DFT results

## β-Bi2Mo2O9
revPBE results
remark: of the electrons alone, at long wavelengths
refractive index: 2.20
birefringence: 0.0307

## C15 TaV2 in Fd-3m
revPBE+D3 results
formation energy: -0.09 eV per atom

## wolframite indium orthoniobate
revPBE+D3 results
bulk modulus: 164 GPa
measured: bulk modulus 179 GPa (powder, synchrotron X-ray diffraction under pressure)

## diaspore (AlO(OH)) in Pnma
vdW-DF-cx results
bulk modulus: 157 GPa
measured: bulk modulus 145.3 GPa (ultrasonics by Haussühl)